First-principles data

We ran GGA-PBEsol on low-cristobalite GaO4P and found that its formation energy is -2.17 eV/atom. As measured, GaO4P (trigonal, P3121) has a formation enthalpy of -1413 kJ/mol, or -2.441 eV/atom.
We ran vdW-DF-cx on trigonal CdHgSSe(11-20) (space group P3m1) (8.6 Å slab) (remark: doubtful: it includes the strain energy of another functional's geometry) and found that its surface energy is 0.35 J/m2.
We ran GGA-PBE on monoclinic Al4InP3Sb2 (space group Cm) (remark: doubtful) and found that its hole mass (harmonic mean over directions) is 0.232 m_e.
We ran PET-MAD-S 1.6 (machine-learned potential) on neutral W on the Mo site (site 2 of 2) in trigonal Mo2NbS8W (space group P3m1) (36-atom simulation cell, with respect to the elemental phases) (remark: doubtful: it includes the strain energy of another functional's geometry) and found that its formation energy is 0.20 eV.
We ran r²SCAN on trigonal Al3AsBiSb(11-20) (space group P3m1) (8.6 Å slab) and found that its calculated smallest direct gap is 1.315 eV.
We ran GGA-PBEsol on a 2D sheet of GeS and found that its ionization potential is 5.09 eV.
We ran MACE-MPA-0 (machine-learned potential) on In replacing Sn (site 2 of 2) in monoclinic HfO8Sn3 (space group P2/m) (1 of 6 replaced) and found that its substitution energy is 1.67 eV.
When Fe3Co4In (space group Pmmm) is calculated with GGA-PBE, the density of states within about 0.4 eV of the Fermi level is 0.608 states/eV per atom, the spin polarisation near the Fermi level is -38.77 % and the largest spin moment on one atom is 2.808 μB.
We ran GGA-PBEsol on Te replacing Cl in matlockite-type BaClF (space group P4/nmm) (1 of 8 replaced) and found that its net spin moment of the cell is 1 μB and its largest spin moment on one atom is 0.343 μB.
When AlBAs2 (space group C2/m) is calculated with GGA-PBE, the volume is 18.6 Å³/atom.
When monoclinic Al2In2OS5(100) (space group C2) (4.5 Å slab) is calculated with GGA-PBE (remark: doubtful: it includes the strain energy of another functional's geometry), the surface energy is 0.40 J/m2.
When a 2D sheet of rhombohedral Sb2SeTe2 (space group R3m) (2 monolayers) is calculated with PBE+D3, the calculated smallest direct gap is 0.391 eV. Measurements on bulk Sb2SeTe2 (alloy, R-3m) find a band gap of 0.42 eV (98 K, FTIR).
We ran LDA on a sheet of graphite (C) (space group P63/mmc) (2 layers) and found that its cleavage energy is 0.14 J/m2.
We ran LDA on Sb replacing Te (next to 3 W) in trigonal HfS2Te2W (space group P3m1) (1 of 8 replaced) and found that its density of states within about 0.4 eV of the Fermi level is 0.559 states/eV per atom.
We ran GGA-PBEsol on Mg replacing In in CInTi2 MAX phase (1 of 8 replaced) and found that its density of states within about 0.4 eV of the Fermi level is 0.422 states/eV per atom.
When orthorhombic CNZr4(100) (space group Cmmm) (7.6 Å slab) is calculated with WC (remark: doubtful: it includes the strain energy of another functional's geometry), the surface energy is 2.45 J/m2.
When trigonal AlAsIn2Sb2 (space group P3m1) is calculated with GGA-PBE, the density of states within about 0.2 eV of the Fermi level is 0.052 states/eV per atom.
When rhombohedral As2BeGe(11-20) (space group R3m) (7.6 Å slab) is calculated with rev-vdW-DF2, the ionization potential is 5.11 eV.
When the (0001) facet of low quartz (O2Si) (7.3 Å slab) is calculated with RPBE+D3, the ionization potential is 8.38 eV. In the lab, O2Si (amorphous) shows an ionisation energy of 9.4 eV.
We ran EAM (force field) on orthorhombic AuPd2(001) (space group Cmcm) (4.0 Å slab) and found that its surface energy is 1.45 J/m2.
We ran GGA-PBEsol on orthorhombic FeMn2Sn(100) (space group Ama2) (6.3 Å slab) and found that its largest spin moment on one atom is 3.207 μB.
We ran GGA-PBE on FeCoB (space group Fmmm) and found that its density of states within about 0.2 eV of the Fermi level is 0.769 states/eV per atom, its spin polarisation near the Fermi level is -24.25 % and its largest spin moment on one atom is 1.930 μB.
When TiSi3O8 (space group C2) is calculated with GGA-PBEsol, the volume is 17.3 Å³/atom.
When a 2D sheet of tetragonal CuO2Sn (space group P4mm) (4 monolayers) is calculated with PBE+D3(BJ), the mean distance to the nearest neighbour is 2.030 Å, the height between the outermost atoms is 14.07 Å and the mean spacing of the layers is 4.181 Å.